Sr3CaPtO6 (space group R-3c)
functional: PBE
density: 6.089 g cm⁻³
nearest-neighbor distance averaged over all atoms: 2.232 Å
cell length a: 9.831 Å
lattice constant c: 11.61 Å
average nearest-neighbor distance at the 6-coordinate Ca site: 2.358 Å

NbSi₅C₅Sn (space group No. 6)
functional: PBEsol
density: 4.207 g cm⁻³
nearest-neighbor distance averaged over all atoms: 1.909 Å
cell length a: 5.342 Å
cell parameter along the b axis: 3.085 Å
lattice constant c: 9.891 Å
β (conventional cell): 93.81 deg

B1 manganous oxide
functional: PBEsol
remark: not the ground state
density: 5.766 g cm⁻³
nearest-neighbor distance averaged over all atoms: 2.170 Å
cell length a: 4.339 Å
average nearest-neighbor distance at the 6-coordinate Mn site: 2.170 Å
measured: density = 5.39 g/cm³ (single crystal, 298 K), a = 4.445 Å (NaCl type, defective or distorted structure)

TaNb5 (space group P2/m)
functional: LDA
density: 10.42 g cm⁻³
nearest-neighbor distance averaged over all atoms: 2.796 Å
cell length a: 2.825 Å
cell parameter along the b axis: 4.582 Å
lattice constant c: 7.949 Å
β (conventional cell): 90.10 deg

Sn3As4 (space group P-43m)
functional: PBE
density: 5.391 g cm⁻³
nearest-neighbor distance averaged over all atoms: 2.686 Å
cell length a: 5.867 Å
average nearest-neighbor distance at the 4-coordinate Sn site: 2.686 Å

HfZrSi₂O₈ (space group No. 3)
functional: r²SCAN
density: 5.652 g cm⁻³
nearest-neighbor distance averaged over all atoms: 1.808 Å
cell length a: 5.268 Å
cell parameter along the b axis: 5.332 Å
lattice constant c: 5.346 Å
β (conventional cell): 117.4 deg

t-hafnium(IV) oxide
functional: PBEsol
density: 10.77 g cm⁻³
nearest-neighbor distance averaged over all atoms: 2.051 Å
cell length a: 3.552 Å
lattice constant c: 5.147 Å
minimum Hf–neighbor distance d_min: 2.051 Å
measured: HfO2 (phase not stated): density = 10.108 g/cm³ (X-ray diffraction)

HfSn₃O₈ (space group No. 12)
functional: PBE
density: 7.238 g cm⁻³
nearest-neighbor distance averaged over all atoms: 2.089 Å
cell length a: 9.680 Å
cell parameter along the b axis: 6.488 Å
lattice constant c: 4.841 Å
β (conventional cell): 90.17 deg

PtNi3Al4 (space group R3)
functional: PBE
density: 7.608 g cm⁻³
nearest-neighbor distance averaged over all atoms: 2.448 Å
cell length a: 6.651 Å
lattice constant c: 8.188 Å
average nearest-neighbor distance at the 13-coordinate Al site: 2.704 Å

ScB₂N₃ (space group No. 155)
functional: r2SCAN+D3(BJ)
density: 2.653 g cm⁻³
nearest-neighbor distance averaged over all atoms: 1.547 Å
cell length a: 4.562 Å
lattice constant c: 22.62 Å
average nearest-neighbor distance at the 3-coordinate Sc site: 1.917 Å

CdGeSe₂ (space group No. 187)
functional: r2SCAN+rVV10
density: 4.631 g cm⁻³
nearest-neighbor distance averaged over all atoms: 2.594 Å
cell length a: 4.110 Å
lattice constant c: 16.81 Å
average nearest-neighbor distance at the 3-coordinate Ge site: 2.648 Å

Li2SrTaNbO7 (space group Cmcm)
functional: PBEsol
density: 5.745 g cm⁻³
nearest-neighbor distance averaged over all atoms: 2.026 Å
cell length a: 5.583 Å
cell parameter along the b axis: 18.08 Å
lattice constant c: 5.582 Å

ZrCuAl₄ (space group No. 67)
functional: PBEsol
density: 4.259 g cm⁻³
nearest-neighbor distance averaged over all atoms: 2.566 Å
cell length a: 5.231 Å
cell parameter along the b axis: 8.046 Å
lattice constant c: 9.735 Å
average nearest-neighbor distance at the 2-coordinate Zr site: 2.616 Å

ordered MgSe₀.₅Te₀.₅ (space group No. 31)
functional: PBEsol
density: 3.589 g cm⁻³
nearest-neighbor distance averaged over all atoms: 2.625 Å
cell length a: 4.377 Å
cell parameter along the b axis: 7.637 Å
lattice constant c: 7.063 Å
average nearest-neighbor distance at the 4-coordinate Mg site: 2.682 Å

LiMgPdSn (space group No. 216)
functional: PBEsol
density: 6.413 g cm⁻³
nearest-neighbor distance averaged over all atoms: 2.783 Å
cell length a: 6.428 Å
average nearest-neighbor distance at the 8-coordinate Pd site: 2.783 Å
measured: a = 6.412 Å (powder X-ray diffraction)

WMoCu₅Ir (space group No. 38)
functional: r²SCAN
density: 12.53 g cm⁻³
nearest-neighbor distance averaged over all atoms: 2.542 Å
cell length a: 4.268 Å
cell parameter along the b axis: 5.325 Å
lattice constant c: 9.211 Å
average nearest-neighbor distance at the 12-coordinate Cu site: 2.643 Å